Calculated properties

Crystal & Space group & Case & lab value & Functional & Result \\
\hline
triclinic intermetallic Co4FePtNi12 & P-1 & -1% uniaxial deformation along [100] & - & GGA-PBEsol & lattice parameter a 4.257 angstrom; lattice parameter b 6.563 angstrom; unit-cell edge length c 7.447 angstrom; ρ 10.27 g/cc; nearest-neighbor distance averaged over all atoms 2.429 angstrom; shortest Ni nearest-neighbour distance 2.416 angstrom \\
CsAuHgTe2 & Cmme & - & - & MGGAC & orientationally averaged effective hole mass (harmonic average) 0.578 m0 \\
CN6O & Pnma & at 2 GPa & CN6O (Pnma): a = 5.431, b = 5.797, c = 13.8 Å (150 K, diffraction, on the paper's own axes) & r²SCAN+D3(BJ) & lattice parameter a 5.217 angstrom; lattice parameter b 5.289 angstrom; unit-cell edge length c 13.37 angstrom; ρ 2.017 g/cc; nearest-neighbor distance averaged over all atoms 1.179 angstrom; shortest O nearest-neighbour distance 1.216 angstrom \\
CaAt2 & P-3m1 & +3% biaxial strain in the (0001) plane, other dimensions held & - & GGA-PBEsol & orientationally averaged effective hole mass (harmonic average) 0.661 m0 \\
orthorhombic intermetallic Mn5Ni7 & Cmmm & - & - & r²SCAN & longitudinal sound velocity v_l (polycrystalline) 5.411 km/s; aggregate shear-wave velocity V_S 2.753 km/s; Debye temperature from elastic constants 400.6 K \\
monoclinic C7H8Te & P21 & - & - & r²SCAN+rVV10 & volume per atom 11.3 Å^3/atom \\
hexagonal nickel oxide (NiO2) & P63mc & - & - & rVV10 & K_0 80 GPa \\
PbHfS3 & R3c & -1.6% biaxial strain in the (0001) plane & - & LDA & average electron effective mass 0.37 m0 \\